Within r²SCAN, the 119Sn Mössbauer spectrum of tetragonal Zr-Zn-Sn compound ZrZn$_2$Sn (P4/mmm) is found to have an isomer shift (IS) at the Sn site relative to CaSnO$_3$ or SnO$_2$ of 1.78 mm/s, a ΔE$_Q$(Sn) of -1.59 mm/s, a V$_{zz}$ at the Sn nucleus of 19.1 ×10²¹ V/m² and a tin electric field gradient (EFG) asymmetry parameter of 0.00. La3RuZn (P-1) was studied in r²SCAN, where its avg. Bader charge (La) equals 0.96 e, its avg. Bader charge (Ru) equals -1.64 e and its avg. Bader charge (Zn) equals -1.24 e. Within r²SCAN, hexagonal LaTiSi$_3$ (lanthanum titanium silicide) (P6$_3$/mmc) (remark: metallic, and in good metals electrons carry most of the heat) is found to have an electronic thermal conductivity from the Wiedemann–Franz law at room temperature of 31 W/m·K, a K/μ of 1.36, a longitudinal acoustic velocity of 6.67 km/s, a speed of sound (transverse waves) of 4.07 km/s, an average speed of sound of 4.49 km/s, a Debye temperature (Θ$_D$) of 498 K and a theoretical minimum κ$_L$ of 1.1 W/m·K. C28H18Cl6Cu2N2O16 (P-1) was studied in r2SCAN+rVV10, where its abs(C$_Q$) for Cu equals 78.4 MHz and its position of the highest-frequency peak in the copper NQR spectrum equals 39.6 MHz. cubic Li-Pd-Pb compound LiPd$_2$Pb (Fm$\bar{3}$m) was studied in r²SCAN, where its cell volume per atom equals 16.6 A^3/atom. Experimentally, it has a volume of 16.26 Å³/atom (diffraction). orthorhombic DyMoB$_4$ (dysprosium molybdenum boride) (Pbam) was studied in r²SCAN, where its minimum B–B interatomic distance equals 1.76 Å, its shortest Mo–B bond length equals 2.36 Å and its shortest Dy–B bond length equals 2.67 Å. Within r2SCAN shifted to the HSE06 gap+SOC, tetragonal Li1 Na1 Po1 (P4/nmm) is found to have a calculated excess of the optical onset over the energy gap of 0.16 eV, a direct optical absorption onset E$_{onset}$ at 10 μm⁻¹ of 2.78 eV, a direct contribution to the absorption coefficient at 589 nm of 5.1 per μm and a maximum theoretical PV efficiency for a 0.5-micrometer-thick absorber (direct absorption only) of 28.7 %. Within r²SCAN, LaAgBiO (P4/nmm) is found to have a cell volume per atom of 23.5 A^3/atom. Mg3PdGa3Si2 (P-62m) was studied in r²SCAN, where its reflectance at 450 nm equals 60 %, its reflectance at 550 nm equals 57 %, its reflectance at 633 nm equals 64 % and its reflectance at 650 nm equals 64 %. rhombohedral CsAmTe$_2$ (cesium americium telluride) (R$\bar{3}$m) was studied in r2SCAN+rVV10, where its plasma energy ħω_p equals 1.61 eV, its √⟨v_F²⟩ equals 2.28 ×10⁵ m/s, its ρ$_0$ × λ equals 48.5 ×10⁻¹⁶ Ω m², its lowest plasma frequency ω$_p$ equals 0.54 eV, its highest plasma frequency ω$_p$ in any direction equals 1.93 eV and its resistivity–mean free path product along the best axis equals 34.9 ×10⁻¹⁶ Ω m². Within r²SCAN, monoclinic Ca-Ag-Ga compound Ca$_8$Ag$_2$Ga (Cm) is found to have a plasma energy ħω_p of 1.90 eV, a √⟨v_F²⟩ of 2.81 ×10⁵ m/s, a ρ$_0$ × λ of 41.5 ×10⁻¹⁶ Ω m², a lowest plasma frequency ω$_p$ of 1.72 eV, a highest plasma frequency ω$_p$ in any direction of 2.08 eV and a resistivity–mean free path product along the best axis of 34.0 ×10⁻¹⁶ Ω m². Li2Mn3O7 (P-1) was studied in r2SCAN+U, where its Mn 3d electron count per atom (filled states) equals 4.8, its centroid of the occupied Mn 3d PDOS (E$_{VBM}$ = 0) equals -4.02 eV, its O 2p electron count per atom (filled states) equals 5.0 and its centroid of the occupied O 2p PDOS (E$_{VBM}$ = 0) equals -2.97 eV. tetragonal O1 Te1 Zr1 (P4/nmm) was studied in r2SCAN+rVV10, where its average electron effective mass equals 1.20 m0. Within r²SCAN, CaMg2Al6O12 (P-6) is found to have an average QTAIM atomic volume of Ca of 11.2 Å^3, an average QTAIM atomic volume of Mg of 4.5 Å^3, an average QTAIM atomic volume of Al of 3.2 Å^3 and an average QTAIM atomic volume of O of 12.2 Å^3. Within r²SCAN, tetragonal Ca$_2$Ir$_3$PdGe$_4$ (calcium iridium palladium germanide) (P$\bar{4}$m2) is found to have a bare conduction-electron plasma energy E$_p$ of 3.89 eV, a lowest principal unscreened plasma frequency of 2.53 eV, an energy of the lowest plasmon mode of 16.75 eV, a plasmonic quality factor −ε$_1$/ε$_2$ at 633 nm of 0.87, a solar absorptance of an opaque sample of 36 % and a fraction of daylight transmitted by a 10-nm-thick film of 36 %. Within r²SCAN, cubic Mg-Rh compound MgRh$_7$ (Fm$\bar{3}$m) (remark: metallic, and in good metals electrons carry most of the heat) is found to have a K/μ of 1.85, a longitudinal acoustic velocity of 6.11 km/s, a speed of sound (transverse waves) of 3.43 km/s, an average speed of sound of 3.81 km/s, a Debye temperature (Θ$_D$) of 473 K and a theoretical minimum κ$_L$ of 1.2 W/m·K. Sr2MgIr3Sb4 (P-4m2) was studied in r²SCAN, where its reflectance at 450 nm equals 26 %, its reflectance at 550 nm equals 35 %, its reflectance at 633 nm equals 46 % and its reflectance at 650 nm equals 47 %. orthorhombic CsRb$_2$PbBr$_5$ (cesium rubidium lead bromide) (Immm) was studied in r2SCAN+rVV10, where its Pb 6p electron count per atom (filled states) equals 1.5, its Br 4p electron count per atom (filled states) equals 5.6 and its centroid of the occupied Br 4p PDOS (E$_{VBM}$ = 0) equals -1.84 eV. Within r²SCAN, RhAl5 (I4/mcm) is found to have a ⟨ε$_2$^inter⟩ (800–2500 nm) of 33. Within r²SCAN, ScIrAl2 (Cmcm) is found to have a CIELAB lightness L* of 78, a color coordinate a* of 1, a b* value of 7 and a C* of 7. Within r2SCAN+U, kröhnkite (Na$_2$Cu(SO$_4$)$_2$·2H$_2$O) is found to have a V$_{zz}$ at the Na nucleus of -0.64 ×10²¹ V/m², a sodium electric field gradient (EFG) asymmetry parameter of 0.77, an abs(C$_Q$) for Na of 1.61 MHz, a position of the highest-frequency peak in the sodium NQR spectrum of 0.883 MHz, a V$_{zz}$ at the Cu nucleus of -19.2 ×10²¹ V/m² and a copper electric field gradient (EFG) asymmetry parameter of 0.14. orthorhombic Mg-Pd-Pt compound Mg$_2$PdPt$_5$ (Pbam) was studied in r²SCAN, where its rigidity modulus equals 74.1 GPa, its modulus of elasticity equals 197 GPa, its Poisson's ratio equals 0.33, its crystallographic density D$_x$ equals 15.5 g/cc, its incompressibility K equals 193 GPa and its universal anisotropy factor A$_U$ equals 0.64. Within r2SCAN+U, monoclinic Mg$_2$TaMoO$_6$ (magnesium tantalum molybdenum oxide) (P2$_1$/m) is found to have a cell volume per atom of 10.9 A^3/atom. Within r2SCAN+rVV10, triclinic K$_2$VTe$_3$ (potassium vanadium telluride) (P$\bar{1}$) is found to have a K 3p electron count per atom (filled states) of 6.0, a centroid of the occupied K 3p PDOS (E$_{VBM}$ = 0) of -13.97 eV, a V 3d electron count per atom (filled states) of 3.8, a centroid of the occupied V 3d PDOS (E$_{VBM}$ = 0) of -1.63 eV, a Te 5s electron count per atom (filled states) of 1.8 and a centroid of the occupied Te 5s PDOS (E$_{VBM}$ = 0) of -10.34 eV.